First-principles data

Calculations on a substitutional tellurium impurity at the copper site (TeCu) in chalcopyrite copper gallium sulfide (1 of 8 replaced) with r2SCAN+rVV10 yield a computed maximum gap around the Fermi energy of 0.750 eV and a computed HOMO-LUMO gap of 0.265 eV. In experiments on undoped CuGaS2 (chalcopyrite, I-42d), the band gap is 2.4 eV.

With LDA, we obtain for AgCNS (space group Pnnm) a computed maximum gap around the Fermi energy of 2.201 eV and a computed HOMO-LUMO gap of 2.201 eV. Experiment gives AgCNS (C2/c) a band gap of 3.4 eV (powder, nanostructure, diffuse reflectance).

Calculations on ordered Mg$_{0.5}$Zn$_{0.5}$O (space group Pmma) with HSE06 yield a computed maximum gap around the Fermi energy of 4.342 eV and a computed HOMO-LUMO gap of 4.342 eV. Experimentally, Mg0.5Zn0.5O (alloy) has a band gap of 4.5 eV (film).

Calculations on Sc substituting for Ag in AgAlTe2 (space group I-42d) (1 in 10) with r2SCAN+D3(BJ)-ATM (remark: doubtful: the moment doesn't fit the electron count, so bands are partly filled on this k-mesh) yield a computed maximum gap around the Fermi energy of 1.583 eV and a computed HOMO-LUMO gap of 0.000 eV. When undoped AgAlTe2 (chalcopyrite, I-42d) is measured, the band gap is 2.2 eV.

Calculations on a neutral sulfur self-interstitial (S$_{i}$) in LaAuS$_{2}$ (space group Pmma) (32-site supercell) with r2SCAN+D4 yield a computed maximum gap around the Fermi energy of 0.466 eV and a computed HOMO-LUMO gap of 0.466 eV.

With PBEsol, we obtain for neutral calcium on the titanium site (CaTi) (site 2 of 2) in CaPbTi$_{2}$O$_{6}$ (space group P4mm) (40-site supercell) a computed maximum gap around the Fermi energy of 1.851 eV and a computed HOMO-LUMO gap of 0.000 eV.

With r²SCAN, we obtain for a substitutional zirconium impurity at the titanium site (ZrTi) in TiSi$_{2}$C$_{3}$ (space group P3m1) (1 of 9 replaced) a computed maximum gap around the Fermi energy of 1.289 eV and a computed HOMO-LUMO gap of 1.289 eV.

Calculations on Ag$_{2}$TeI$_{4}$ (space group I4/m) with mBEEF yield a computed maximum gap around the Fermi energy of 1.937 eV and a computed HOMO-LUMO gap of 1.937 eV.

With r²SCAN, we obtain for a neutral selenium vacancy (VSe) (site 3 of 3) in Zn$_{6}$SSe$_{5}$ (space group Pmm2) (24-site supercell) a computed maximum gap around the Fermi energy of 1.576 eV and a computed HOMO-LUMO gap of 1.576 eV.

With LDA, we obtain for a neutral mercury vacancy (VHg) in Ba$_{2}$HgPSb (space group P-1) (30-site supercell) a computed maximum gap around the Fermi energy of 0.458 eV and a computed HOMO-LUMO gap of 0.458 eV.

Calculations on Se substituting for O (site 1 of 2) in Rh2O3 (space group Pbcn) (1 in 24) with HSE06 yield a computed maximum gap around the Fermi energy of 2.173 eV and a computed HOMO-LUMO gap of 2.173 eV. In the lab, undoped Rh2O3 (I, R-3c) shows a band gap of 1.4 eV.

Calculations on Mg$_{2}$Ge$_{3}$O$_{8}$ (space group P6$_{3}$mc) with HSE06 yield a computed maximum gap around the Fermi energy of 4.841 eV and a computed HOMO-LUMO gap of 4.841 eV.

With HISS, we obtain for a substitutional selenium impurity at the tantalum site (SeTa) in rhombohedral double perovskite Ba$_{2}$BiTaO$_{6}$ (1 of 4 replaced) a computed maximum gap around the Fermi energy of 2.865 eV and a computed HOMO-LUMO gap of 0.000 eV. As measured, Ba2BiTaO6 (R-3) has a band gap of 3.2 eV (film, 40 nm, optical absorption).

With SOGGA, we obtain for a substitutional zinc impurity at the indium site (ZnIn) in ordered In$_{0.125}$Al$_{0.875}$As (space group Pmm2) (1 of 4 replaced) a computed maximum gap around the Fermi energy of 1.078 eV and a computed HOMO-LUMO gap of 0.000 eV.

Calculations on a substitutional magnesium impurity at the germanium site (MgGe) in germanium disulfide (GeS$_{2}$) (space group I-42d) (1 of 10 replaced) with r2SCAN+rVV10 yield a computed maximum gap around the Fermi energy of 2.440 eV and a computed HOMO-LUMO gap of 0.000 eV. Experiment gives undoped GeS2 (phase not stated) a band gap of 3.4 eV.

Calculations on a neutral Se vacancy (site 3 of 5) in Cd3Zn3SSe5 (space group P3m1) (36-atom cell) with DD-RSH-CAM (remark: doubtful) yield a computed maximum gap around the Fermi energy of 2.074 eV.